Calculated properties

Within PBE+D3(BJ), ordered W0.5Mo0.5SSe in P3m1, No. 156 (+3% biaxial strain in the (0001) plane) is found to have an energy relative to the unstrained cell of 24.78 meV/atom and a mean in-plane stress, positive in tension of 6.952 GPa.
Measurements on unstrained BaZr0.5Ti0.5O3 (alloy, Pm-3m) find a band gap of 3.3 eV (diffuse reflectance). ordered BaZr0.5Ti0.5O3 in I4mm, No. 107 (on the lattice of Pb2ZrTiO6) was studied in DFT-HSE06, where its theoretical band gap equals 3.92 eV.
Ag10LaBa in Pmmm, No. 47 was studied in PET-MAD-S 1.6 (machine-learned potential), where its shear modulus (Hill average) equals 15.31 GPa and its Young's modulus (Hill average) equals 42.39 GPa.
Within DFT-PBEsol, ordered Al0.5Ga0.5P0.5As0.5 in Pmc21, No. 26 (at 1.5 GPa) is found to have a volume of 21.1 Å³ per atom.
Within DFT-r2SCAN, PbSi in P63mc, No. 186 (remark: doubtful) is found to have a density of states within about 0.2 eV of the Fermi level of 0.043 states/eV per atom.
Within DFT-PBE, GaCuSSe in Pmm2, No. 25 (-2% biaxial strain in the (001) plane) is found to have a longest distance from S to its first shell of neighbours of 2.361 Å and a strain normal to the (001) plane of 2.322 %.
Experiment gives TiAg (P4/mmm) a volume of 17.17 Å³/atom (diffraction). Within DFT (LDA), TiAg in Pm-3m is found to have a volume of 16.4 Å³ per atom.
Within DFT-PBEsol, MgSrOS in R3m, No. 160 is found to have a hole mass (harmonic mean over directions) of 0.616 m_e.
Experiment gives CuNaO (I4/mmm) a = 8.861, c = 4.666 Å (diffraction). Within DFT-PBE, CuNaO in I4/mmm, No. 139 is found to have a lattice constant a of 8.903 Å, a lattice constant c of 4.746 Å, a density of 3.621 g/cm³, a mean distance to the nearest neighbour of 2.031 Å, a shortest distance from Cu to its first shell of neighbours of 1.851 Å and a longest distance from Cu to its first shell of neighbours of 1.851 Å.
ordered InGa0.5Al0.5O3 in R3, No. 146 (+0.8% biaxial strain in the (0001) plane) was studied in DFT-PBE, where its volume equals 11.4 Å³ per atom.
AlScLa2O6 in R-3, No. 148 (+0.8% biaxial strain in the (0001) plane) was studied in SCAN, where its mean electron mass equals 2.30 electron masses.
CdLa2Ba2O6 in I4/mmm, No. 139 was studied in vdW-DF-C09 (remark: doubtful: it includes the strain energy of another functional's geometry), where its energy of formation equals -2.71 eV per atom.
Pb3Si3N8 in Pm was studied in PET-MAD-S 1.6 (machine-learned potential), where its energy of formation equals 0.05 eV per atom.
ordered ZrS0.75Se0.75Te0.5 in Pm, No. 6 was studied in PET-OMat-S (machine-learned potential) (remark: doubtful: it includes the strain energy of another functional's geometry), where its energy of formation equals -1.29 eV per atom.
Within DFT-PBE, Na2TiMoO6 in Pmm2 is found to have a theoretical smallest direct gap of 1.591 eV.
Within rSCAN, ordered Mg0.5Cd0.5Se in Pmn21, No. 31 (remark: doubtful: it includes the strain energy of another functional's geometry) is found to have an energy relative to the I-42d order of 0.817 meV/atom.
In the lab, unstrained LaIr2 (Fd-3m) shows a volume of 18.92 Å³/atom (diffraction). Within DFT-PBEsol, LaIr2 in Fd-3m (-1.2% uniaxial strain along [110]) is found to have a volume of 18.5 Å³ per atom.
CdSiN2 in P3m1, No. 156 (at 3 GPa) was studied in DFT-r2SCAN, where its volume equals 11.9 Å³ per atom.
When SiC (P63mc) is measured, the volume is 10.34 Å³/atom (diffraction). 2H-SiC (started as wurtzite) was studied in PBE+D3, where its volume equals 10.4 Å³ per atom.
VTiSi2 in Cmmm (on the lattice of HfTiSi2) was studied in DFT-PBE, where its density of states within about 0.2 eV of the Fermi level equals 0.859 states/eV per atom.
Within DFT-PBEsol, ordered Ge0.5Si0.5O2 in P21/c, No. 14 (-1.5% uniaxial strain along [001]) is found to have a longest distance from Si to its first shell of neighbours of 1.834 Å and a mean transverse strain of 0.418 %.
Within MACE-MPA-0 (machine-learned potential), FeVB in P-62m, No. 189 is found to have a lowest optical phonon at the zone centre (negative if imaginary) of 136.5 cm⁻¹.
Within PET-OMAD-S (machine-learned potential), Zn3PbSSe2Te in Pm is found to have an energy of formation of -0.48 eV per atom.
Experiment gives CuI (F-43m) at ambient pressure a band gap of 2.95 eV. gamma-CuI in F-43m, No. 216 (at 8 GPa) was studied in DFT-PBE, where its theoretical band gap equals 1.54 eV.